When Sr2GeO4 (#139) (spin-unpolarized) is calculated with r²SCAN, the density is 5.70 g/cm³ and the cohesive energy is 5.36 eV/atom.

Experimentally, SiO2 (P42/mnm) has an optical gap of 8.75 eV (single crystal, 290 K, optical absorption threshold). We ran G₀W₀@r2SCAN on SiO2 (#72) (start: r²SCAN) and found that its least direct gap by G0W0 from r2SCAN is 9.80 eV and its excess of the least direct gap over the band gap by G0W0 from r2SCAN is 0.20 eV.

When Cu2ZnSiSe2S2 (Pmn21) is calculated with r²SCAN, the formation energy is -0.59 eV per atom.

When ZnTl2SiTe4 (#121) is calculated with r²SCAN, the bulk modulus is 25 GPa.